nickel cobalt sulfide NiCoS$_{2}$ (P$\bar{3}$m1) | LAK | density of states within about 0.2 eV of the Fermi level: 0.657 states/eV per atom | mean Fermi velocity: 3.295 10⁵ m/s
iridium platinum silicide IrPt$_{3}$Si$_{4}$ (Pm), (010) plane strained biaxially by -2.4% | DFT (LDA) | density of states within about 0.2 eV of the Fermi level: 0.220 states/eV per atom
Al (I41/amd) | DFT-r2SCAN | density of states within about 0.2 eV of the Fermi level: 0.455 states/eV per atom | mean Fermi velocity: 15.01 10⁵ m/s
silver copper germanide AgCu$_{2}$Ge (Pm), uniaxial strain ∥ [010]: -4.5% | DFT-PBE | density of states within about 0.2 eV of the Fermi level: 0.287 states/eV per atom | uniaxial stress, positive in tension: -2.788 GPa
cobalt nickel silicide Co$_{2}$NiSi$_{6}$ (I4/mmm) | WC | density of states within about 0.2 eV of the Fermi level: 0.244 states/eV per atom
ZrPtSe3Te, sheet, +2% biaxial strain in its plane | DFT (LDA) (remark: doubtful) | density of states within about 0.2 eV of the Fermi level: 0.229 states/eV per atom
Ni$_{3}$AuCu$_{2}$Sn$_{2}$ intermetallic (Pm) | DFT-PBE | density of states within about 0.2 eV of the Fermi level: 0.520 states/eV per atom
manganese germanide Mn$_{3}$Ge (Pm$\bar{3}$m) | DFT-PBE | density of states within about 0.2 eV of the Fermi level: 1.159 states/eV per atom | mean Fermi velocity: 1.864 10⁵ m/s | spin polarisation near the Fermi level: 48.40 % | largest spin moment on one atom: 1.779 μB | Drude plasma energy (mean over directions): 3.494 eV | resistivity times mean free path, ρλ (mean over directions): 9.876 10⁻¹⁶ Ω m² [lab value: ordered moment = 0.87 μB (powder, for Mn, saturation magnetisation per Mn)]